Calculated properties

PBE+D3(BJ) predicts that As incorporated on the Se sublattice in ordered AlSe$_{0.5}$S$_{0.5}$ (P-6m2) (sublattice concentration 1/8) has a lattice constant a of 3.655 Å, a lattice constant c of 15.76 Å, a mean distance from the doped site to its 3 nearest neighbours of 2.409 Å and a change in volume per atom of -0.712 %.
DFT (PBEsol) gives C incorporated on the As sublattice (site 5 of 8) in ordered In$_{0.125}$Ga$_{0.875}$As (P1) (sublattice concentration 1/16) a lattice constant a of 3.934 Å, a lattice constant b of 7.704 Å, a lattice constant c of 12.42 Å, a mean distance from the doped site to its 4 nearest neighbours of 2.067 Å and a change in volume per atom of -3.877 %.
r2SCAN meta-GGA gives Fe incorporated on the Ir sublattice in Ru$_3$Ir (P-3m1) (12.5% Fe-doped) a lattice constant a of 2.713 Å, a lattice constant c of 17.18 Å, a mean distance from the doped site to its 12 nearest neighbours of 2.702 Å and a change in volume per atom of -0.371 %.
DFT (PBE) gives Ba$_2$Ge (Pnma) a lattice constant a of 8.572 Å, a lattice constant b of 5.463 Å, a lattice constant c of 10.22 Å, a density of 4.822 g/cm³, a mean distance to the nearest neighbour of 3.364 Å and a shortest distance between two atoms of 3.348 Å. In the lab, Ba2Ge (Pnma) shows a = 8.38, b = 5.48, c = 10.04 Å (diffraction, on the paper's own axes).
DFT (PBEsol) predicts that a substitutional P impurity in hexagonal diamond Si (1-in-36 doping, with -1.5% equibiaxial strain parallel to (0001)) has a lattice constant a of 3.769 Å, a lattice constant c of 6.319 Å, a mean distance from the doped site to its 4 nearest neighbours of 2.316 Å and a change in volume per atom of -0.704 %.
DFT (PBEsol) gives a freestanding sheet of BSb a lattice constant a of 3.713 Å and a height between the outermost atoms of 0.000 Å.
PBE+D3(BJ) gives NbMoS4 (C2/m) a lattice constant a of 24.39 Å, a lattice constant b of 3.232 Å, a lattice constant c of 5.603 Å, a density of 4.897 g/cm³, a mean distance to the nearest neighbour of 2.416 Å and a β of the conventional cell of 103.1 °.
DFT (PBE) predicts that H incorporated on the C sublattice (next to 4 C) in SiC (Pmm2) (1-in-16 doping, with +2.4% equibiaxial strain parallel to (010)) has a lattice constant a of 2.970 Å, a lattice constant b of 6.654 Å, a lattice constant c of 4.484 Å, a mean distance from the doped site to its 4 nearest neighbours of 2.030 Å and a change in volume per atom of -0.441 %.